We ran GFN1-xTB (tight binding) on ordered AlAs<sub>0.25</sub>P<sub>0.75</sub> (P-43m) and found that its average volume per atom is 21.4 Å^3/atom.

When tetragonal PbTiO<sub>3</sub> (biaxially strained by +2.4% in the (001) plane) is calculated with TASK, the calculated minimum direct band gap is 2.646 eV.

We ran GW (G0W0@PBE) on 2H-AlN (biaxially strained by +1.5% in the (0001) plane) and found that its calculated minimum direct band gap is 5.470 eV. Experimentally, unstrained AlN (2H, P63mc) has a band gap of 6.2 eV (direct).

When scandium titanium nitride (ScTiN<sub>2</sub>) (P4/nmm) (superlattice with 2/2 periodicity) is calculated with r²SCAN, the bulk resistivity at room temperature is 60.5 μΩ-cm.

We ran r²SCAN on rock-salt ScS and found that its e-ph coupling constant is 0.913 and its mean free path of electrons at 300 K is 2.608 nm. When it is measured, the electron–phonon coupling constant is 0.61 (rocksalt, ceramic, by McMillan's formula, specific heat with McMillan formula).

When hcp Ru (P6<sub>3</sub>/mmc) (at 6 GPa) is calculated with GGA-PBEsol, the bulk modulus K is 380 GPa. In the lab, Ru (P63/mmc) at ambient pressure shows a bulk modulus of 320.8 GPa (300 K).

We ran GGA-PBEsol on ordered AlP<sub>0.5</sub>Sb<sub>0.5</sub> (P-4m2) (-0.75% [001] uniaxial strain) and found that its average volume per atom is 24.4 Å^3/atom.

When cubic ZnS (+1.5% strain along [111], no Poisson relaxation) is calculated with Stillinger-Weber (force field), the strain energy E<sub>s</sub> is 1.411 meV/atom and the longitudinal stress in uniaxial tension (+) or compression (−) is 1.490 GPa.

We ran GGA-PBE on zinc-blende GaAs (F-43m) (biaxially strained by -1.5% in the (111) plane) and found that its strain energy E<sub>s</sub> is 5.210 meV/atom and its mean in-plane stress (negative in compression) is -2.340 GPa.

When fcc Ca (Fm-3m) (at 1 GPa) is calculated with GGA-PBEsol, the DOS within ~0.2 eV of E<sub>F</sub> is 1.204 states/eV per atom, the average v<sub>F</sub> is 3.280 10⁵ m/s, the polarization-averaged intraband plasma energy is 3.811 eV and the ρ × λ (directional average) is 11.84 10⁻¹⁶ Ω m².

When Ti<sub>2</sub>CuGa intermetallic (I4/mmm) is calculated with MACE-MPA-0 (machine-learned potential) (remark: without LO-TO splitting), the maximum zone-center phonon frequency (no LO-TO splitting) is 259 cm-1.

When ordered In<sub>0.5</sub>Sc<sub>0.5</sub>N (R3m) is calculated with GGA-PBEsol, the zero-frequency electronic refractive index (directional average) is 2.665.

When ordered Ga<sub>0.5</sub>Al<sub>0.5</sub>N (P4/mmm) (biaxially strained by -2.4% in the (001) plane) is calculated with PBEsol+D3, the strain energy E<sub>s</sub> is 16.13 meV/atom and the mean in-plane stress (negative in compression) is -12.83 GPa.

When rock-salt TiC (Fm-3m) is calculated with SCAN, the average volume per atom is 10.2 Å^3/atom. As measured, it has a volume of 10.13 Å³/atom (diffraction).

When ordered Cd<sub>0.75</sub>Zn<sub>0.25</sub>S (P-4m2) is calculated with PET-OMAD-S (machine-learned potential), the bulk modulus K is 64 GPa.

When NaIn (Fd-3m) (+1.2% biaxial strain in the (001) plane) is calculated with r²SCAN, the minimum optical phonon frequency ω<sub>min</sub> at the Γ point (imaginary modes negative) is 102.2 cm-1, the phonon contribution to the basal-plane electrical resistivity at 300 K is 25.79 μΩ-cm, the e-ph resistivity at 300 K (I ∥ c) is 29.50 μΩ-cm, the e-ph coupling constant is 0.222 and the mean free path of electrons at 300 K is 18.77 nm.